{"compound": "MnMoAs2", "space_group": "Pmn2_1", "system": "up-up-down-down antiferromagnetic order", "method": "PBEsol", "total magnetic moment per atom [μB per atom]": 0.00}
{"compound": "TaMnIr2", "space_group": "P4/mmm", "system": "spiral magnetic structure, 120° turn angle", "method": "LDA", "remark": "doubtful", "total magnetic moment per atom [μB per atom]": 0.00}
{"compound": "Mn3CdO4", "space_group": "Pmmm", "system": "on the lattice of Mg3CdO4", "method": "PBEsol", "total magnetic moment per atom [μB per atom]": 1.77}
{"compound": "Fe2PdAl2B2", "space_group": "Cmmm", "system": "-1.6% equibiaxial strain in (001)", "method": "r2SCAN", "total magnetic moment per atom [μB per atom]": 0.41}
{"compound": "MnTiMoCo", "space_group": "P4mm", "method": "r2SCAN", "remark": "doubtful", "total magnetic moment per atom [μB per atom]": 0.70}
{"compound": "Mn2IrNi3Ga2", "space_group": "P-4m2", "method": "r2SCAN", "total magnetic moment per atom [μB per atom]": 1.15}
{"compound": "GdAg2In", "space_group": "P4/mmm", "system": "P4/mmm order with 33% unlike pairs", "method": "PBEsol", "total magnetic moment per atom [μB per atom]": 1.79}
{"compound": "In4MnPd5", "space_group": "P4/mmm", "method": "MS-B86bl", "remark": "not the ground state", "total magnetic moment per atom [μB per atom]": 0.44}
{"compound": "MnPd2Al4", "space_group": "R-3m", "system": "in the unit cell of MnNi2Al4", "method": "LDA", "total magnetic moment per atom [μB per atom]": 0.19}
{"compound": "CrSb2", "space_group": "Pnn2", "method": "PBEsol", "total magnetic moment per atom [μB per atom]": 0.00, "experimental value": "CrSb2 (I4/mcm): saturation moment per atom = 0.4 μB (saturation moment)"}
{"compound": "inverse Heusler Fe2CoSi", "space_group": "F-43m", "method": "LDA", "total magnetic moment per atom [μB per atom]": 1.20, "experimental value": "saturation moment per atom = 1.248 μB (inverse Heusler Xa (Hg2CuTi type))"}
{"compound": "KVSe2O8", "space_group": "C2/m", "system": "in the unit cell of KVS2O8", "method": "SCAN", "total magnetic moment per atom [μB per atom]": 0.17}
{"compound": "Ba2CaRuSe6", "space_group": "I4/m", "system": "-2.4% equibiaxial strain in (001)", "method": "r2SCAN", "total magnetic moment per atom [μB per atom]": 0.00}
{"compound": "calcite-type FeBO3", "system": "under uniaxial strain of +1% in the [0001] direction", "method": "LDA", "total magnetic moment per atom [μB per atom]": 0.00}
{"compound": "PbCuTiH6", "space_group": "F-43m", "method": "PBEsol", "total magnetic moment per atom [μB per atom]": 0.07}
{"compound": "Mn5Rh", "space_group": "P4/mmm", "method": "PBEsol+SOC", "total magnetic moment per atom [μB per atom]": 3.10}